[r2SCAN] B2PN, 2D sheet, biaxial strain ε∥ = -1.5%: strain energy Es = 12.27 meV/atom, average in-plane stress (tensile positive) = -3.933 N/m
[PET-MAD-S 1.6 (machine-learned potential)] Ti2WHfO8 (Pmm2), (001) biaxial strain, ε = +0.75% (remark: doubtful: it relaxed to a cell whose proportions differ from the given one's by over 8%): strain energy Es = 0.174 meV/atom, avg. in-plane stress (+ = tension) = 0.610 GPa
[r2SCAN] ZrTaNb2N4 (Pmm2): lattice parameter a = 3.012 Å, b-axis lattice constant = 5.570 Å, lattice constant c = 5.228 Å, ρ_calc = 9.731 g/cc, mean NN distance = 2.209 Å, shortest Ta–neighbor distance in the first coordination shell = 2.226 Å
[r2SCAN+rVV10] Al4Ga2N3Sb3 (P3m1), external pressure of 1.5 GPa: average volume per atom = 17.2 Å^3/atom
[LDA] AlCuTe2 (P3m1), (0001) biaxial strain, ε = +1%: average volume per atom = 26.5 Å^3/atom
[PBE] B2 FeCo: maximum local spin moment = 2.769 μB, energy relative to the CuPt-type phase = -120.3 meV/atom [expt.: ordered moment 3.05 μB (ordered CsCl type, for Fe, approximate)]
[MS2] Zr3Si5C8 (P-4), (100) biaxial strain, ε = +1.5%: theoretical smallest valence-to-conduction band gap at the same k-point = 0.604 eV
[GW (G0W0@LDA)] HfPtS4 (P2/m), +2.4% biaxial strain in the (100) plane, other dimensions held (remark: doubtful: the step to a band edge, which was taken from another method's bands, may not hold here): theoretical Eg = 1.36 eV
[LDA] baddeleyite (ZrO2), uniaxial strain ε = -2% along [001]: lattice parameter a = 5.086 Å, b-axis lattice constant = 5.223 Å, lattice constant c = 5.139 Å, ρ_calc = 6.068 g/cc, mean NN distance = 2.069 Å, shortest Zr–neighbor distance in the first coordination shell = 2.039 Å [expt.: ZrO2 (P21/c): a = 5.148, b = 5.203, c = 5.316 Å (on the paper's own axes); unstrained ZrO2 (baddeleyite, P21/c): density 5.89 g/cm³ (specific gravity)]
[PBE+D3] Al3PAs2 (Imm2), -0.5% uniaxial strain along [010]: theoretical Eg = 1.48 eV
[PBEsol] rocksalt CdTe, uniaxial strain ε = -1.5% along [110]: average volume per atom = 26.9 Å^3/atom [expt.: unstrained CdTe (F-43m): volume 34.01 Å³/atom (diffraction)]
[LDA] In2PAs (Pmn21) (remark: without LO-TO splitting): highest phonon wavenumber at q = 0 (without LO–TO splitting) = 323 cm⁻¹
[r2SCAN] Cd2SSe (P-6m2), (0001) biaxial strain, ε = +1.2% (remark: without LO-TO splitting): highest phonon wavenumber at q = 0 (without LO–TO splitting) = 214 cm⁻¹
[optB88-vdW] W2S3Se, 2D sheet, uniaxial strain εyy = -1%, y in-plane and ⊥ shortest lattice vector: theoretical Eg = 1.92 eV
[optB88-vdW] W7Ti (Cmmm): theoretical Eg = 0.00 eV
[PBE+D3(BJ)] ScGaO3 (P3m1): lowest ω_opt(Γ) (< 0 if imaginary) = 97.09 cm⁻¹, average high-frequency dielectric constant = 4.476, directionally averaged long-wavelength refractive index = 2.116
[PET-OMat-S (machine-learned potential)] Al4NiPt3 (R3): average volume per atom = 14.3 Å^3/atom
[MACE-MPA-0+D3(BJ) (machine-learned potential)] Al8Te3Se3S2 (P3m1): compression modulus = 29 GPa
[PBE] SnK4S4 (P-43m), (001) biaxial strain, ε = -1.5%: strain energy Es = 1.646 meV/atom, avg. in-plane stress (+ = tension) = -0.534 GPa
[PW91] B1 HfC: compression modulus = 243 GPa [expt.: bulk modulus 242 GPa (room-temperature experiment of Brown et al. 1966)]
[r2SCAN] TaNb2N3 (P2/m): average volume per atom = 10.7 Å^3/atom
[HSE06+D3(BJ)] VOCl (Pmmn), +2.25% biaxial strain in the (001) plane: maximum local spin moment = 1.552 μB [expt.: unstrained VOCl (orthorhombic, Pmmn): ordered moment 1.48 μB (for V, 4 K)]
[LDA] Ga2Tl2Se3Te (P3m1) (remark: doubtful: it includes the strain energy of another functional's geometry): E_f = -0.23 eV per atom
[HSEsol] In4BSc3N8 (P3m1): theoretical Eg = 1.32 eV
[PBEsol] MgGeZn2O4 (Pm) (remark: doubtful): direction-averaged hole mass mh (harmonic mean) = 1.791 m_0
[LAK] TiPtSi4 (R-3m) (remark: doubtful: it includes the strain energy of another functional's geometry): E_f = -0.25 eV per atom
[PBEsol] LaYO3 (P3m1), -1% uniaxial strain along [0001] (remark: doubtful): direction-averaged hole mass mh (harmonic mean) = 3.506 m_0
[PET-OMat-S (machine-learned potential)] GaAlNAs (Pm): compression modulus = 74 GPa
[r2SCAN+rVV10] Y3TaO7 (C2221): direction-averaged hole mass mh (harmonic mean) = 1.888 m_0
[PBE] α-quartz SiO2, +1% biaxial (0001) strain at constant perpendicular cell length: conduction-band effective mass = 0.83 m_0 [expt.: SiO2 (amorphous): electron mass 0.5 m_e (film, tunnelling effective mass, thermally grown thin oxide, Fowler-Nordheim tunnelling)]
[PBEsol+D3] AlGaSbAs (R3m) (remark: doubtful): conduction-band effective mass = 0.10 m_0
[LDA] TlHClF (Ima2) (remark: doubtful: it includes the strain energy of another functional's geometry): E_f = -1.39 eV per atom